DFT results

| Crystal | Space group | System | Theory | Volume [Å³ per atom] | expt. |
|---|---|---|---|---|---|
| sillimanite (Al2O5Si) | - | (100) biaxial strain, ε = -1.5% | SevenNet-0 (machine-learned potential) | 10.6 | unstrained Al2O5Si (Pnma): volume = 10.35 Å³/atom (diffraction) |
| SiGe3O8 | C2 | -2.4% biaxial strain in the (010) plane | PBE | 14.9 | - |
| trirutile cobalt antimonate | - | - | PBE | 12.2 | volume = 11.14 Å³/atom (diffraction) |
| Ge3Si3Ta10 | Fmm2 | -1% uniaxial strain parallel to [100] | PET-OMat-S (machine-learned potential) | 16.4 | - |
| BiKO6Ru2 | Imm2 | -4.5% uniaxial strain parallel to [001] | SevenNet-l3i5 (machine-learned potential) | 12.4 | - |
| Zn2As2O7 | C2/m | - | MACE-MPA-0+D3(BJ) (machine-learned potential) | 12.2 | Zn2As2O7 (C2/c): volume = 12.13 Å³/atom (240 K, diffraction) |
| cubic LaAlO3 | Pm-3m | +1.6% biaxial strain in the (001) plane | LDA | 10.7 | unstrained LaAlO3 (Pm-3m): volume = 11.11 Å³/atom (diffraction) |
| GeSi2O6 | C222 | +0.5% uniaxial strain along [001] | PET-OMat-S (machine-learned potential) | 14.9 | - |
| Bi2S3 | R-3m | - | PBE+D3(BJ) | 25.4 | Bi2S3 (Pnma): volume = 25.36 Å³/atom (diffraction) |
| Al6InP2Sb5 | R3m | - | LDA | 26.5 | - |
| bcc scandium | - | - | r²SCAN | 25.1 | Sc (P63/mmc): volume = 25.00 Å³/atom (diffraction) |
| HfO8Ta2Zr | C222 | - | PBEsol | 13.3 | - |
| Co2NiSi3V3 | P3m1 | +0.8% uniaxial strain parallel to [1-100] | MACE-MPA-0 (machine-learned potential) | 13.7 | - |
| Fe3Pd | Cmmm | 3 GPa | PBE | 12.7 | Fe3Pd (Pm-3m) at ambient pressure: volume = 13.91 Å³/atom (diffraction) |
| bismuth scandate | R3m | - | PBE | 15.1 | BiScO3 (C2): volume = 13.73 Å³/atom (diffraction) |
| Co4GeSi3 | R3 | - | PET-OMat-S (machine-learned potential) | 11.3 | - |
| AlBiPd4Y4 | P4/m | - | PW91 | 22.3 | - |
| chalcopyrite copper gallium telluride | - | +0.75% uniaxial strain parallel to [001] | PET-MAD-S 1.6 (machine-learned potential) | 27.5 | - |
| CuPd3 | Cmmm | (001) biaxial strain, ε = +1.6% | MEAM (force field) | 14.0 | - |
| MoReTe4 | P-6m2 | - | rVV10 | 26.8 | - |
| CsCl-type RuZr | - | 12 GPa | PBEsol | 16.0 | RuZr (Pm-3m) at ambient pressure: volume = 17.16 Å³/atom (diffraction) |
| fcc titanium | - | - | PBE | 17.3 | Ti (P63/mmc): volume = 17.66 Å³/atom (diffraction) |
| LiNaNbO6Ta | R3 | (0001) biaxial strain, ε = +1.2% | PET-MAD-S 1.6+D3(BJ) (machine-learned potential) | 11.4 | - |
| Li3CuO3 | P42/mnm | - | PET-OMat-S+D3(BJ) (machine-learned potential) | 9.4 | - |
| As2Cl2TaW | P-6m2 | 2 GPa | optB88-vdW | 18.8 | - |
| SiTh2 | I4/mcm | - | r²SCAN | 27.3 | - |
| Hg5Se4Te | Imm2 | - | PBEsol | 30.1 | - |
| PbGe2Te3 | P-3m1 | +0.5% biaxial strain in the (0001) plane | PET-MAD-S 1.6 (machine-learned potential) | 29.6 | - |
| Ag2Cu3InSn2 | Pm | at 1.5 GPa | r²SCAN | 17.7 | - |
| LuSmTe2 | R-3m | - | PBEsol | 28.8 | - |
| N3TaW2 | Cm | - | PBEsol | 10.3 | - |
| BiSbS3 | Cm | - | r2SCAN+D3(BJ) | 25.2 | - |